DFT results

PET-OMat-S (machine-learned potential) predicts that the Rh-Ru compound Rh₃Ru in Pm3̄m, no. 221 has a volume of 14.0 Å³/atom.
SevenNet-0 (machine-learned potential) gives AlGa3N3As in Cm a volume of 14.2 Å³/atom.
GFN1-xTB (tight binding) gives skippenite (Bi2Se2Te) in R-3m (at 6 GPa) a volume of 25.0 Å³/atom. When Bi2Se2Te (R-3m) at ambient pressure is measured, the volume is 29.43 Å³/atom (diffraction).
r2SCAN+SOC predicts that the Ti-Ta-Nb-Ir compound TiTaNbIr in F4̄3m, no. 216 (biaxially strained by -0.5% in the (001) plane) has a volume of 16.1 Å³/atom.
SCAN gives sodium lithium yttrium antimonide (NaLi₂YSb₂) in P3̄m1, no. 164 a volume of 22.7 Å³/atom.
DFT (r2SCAN) gives Hf2ZnN in P63/mmc (at 4.5 GPa) a volume of 15.1 Å³/atom.
rVV10 predicts that Sn₂TiS₂Se₄ in P3m1, no. 156 has a volume of 24.6 Å³/atom.
DFT (r2SCAN) predicts that the Ta-W-Cu compound Ta₂W₂Cu in I4/mmm, no. 139 has a volume of 15.9 Å³/atom.
DFT (r2SCAN) gives cesium palladium hydride (Cs₂PdH₂) in I4/mmm, no. 139 a volume of 27.1 Å³/atom.
SCAN+rVV10 predicts that the Ti-Ta-In compound Ti₃TaIn₂ in P4/mmm, no. 123 (pressure: 10 GPa) has a volume of 16.9 Å³/atom.
SCAN predicts that Cs2PdBr4 in I4/mmm has a volume of 42.3 Å³/atom.
DFT (r2SCAN) predicts that ordered Sc₀.₂₅In₀.₂₅Ga₀.₅N in C2/m, no. 12 has a volume of 10.7 Å³/atom.
DFT (r2SCAN) predicts that ordered Zr₀.₅Hf₀.₅N in Pmmn, no. 59 has a volume of 11.8 Å³/atom.
PBEsol+D3(BJ) gives BSe in P3̄m1, no. 164 a volume of 15.3 Å³/atom.
DFT (r2SCAN) gives In4GaN5 in Imm2 a volume of 14.7 Å³/atom.
DFT (r2SCAN) gives rutile SnO₂ in P4₂/mnm, no. 136 a volume of 12.1 Å³/atom. In the lab, SnO2 (P42/mnm) shows a volume of 11.97 Å³/atom (diffraction).
r2SCAN+D3(BJ) predicts that the Zr-Pt-Al compound Zr₂Pt₃Al in R3̄m, no. 166 has a volume of 16.8 Å³/atom.
DFT (r2SCAN) gives KRbH2I4 in I422 a volume of 36.7 Å³/atom.
rMS-RPBEl predicts that YHfTiIr2 in F222 has a volume of 20.4 Å³/atom.
B1WC predicts that CaMgIn2 in Fm-3m has a volume of 24.4 Å³/atom.
DFT (r2SCAN) predicts that LaCuN in P42/mmc has a volume of 17.2 Å³/atom.
hybrid DFT (HSE06) predicts that V2MoAl in Ama2 has a volume of 14.0 Å³/atom.
rMS-RPBEl predicts that cesium ytterbium chloride (Cs₂YbCl₄) in I4/mmm, no. 139 has a volume of 38.6 Å³/atom.
GFN1-xTB (tight binding) gives cooperite (PtS) (biaxially strained by -1.5% in the (100) plane) a volume of 18.5 Å³/atom. In experiments on unstrained PtS (P42/mmc), the volume is 18.36 Å³/atom (diffraction).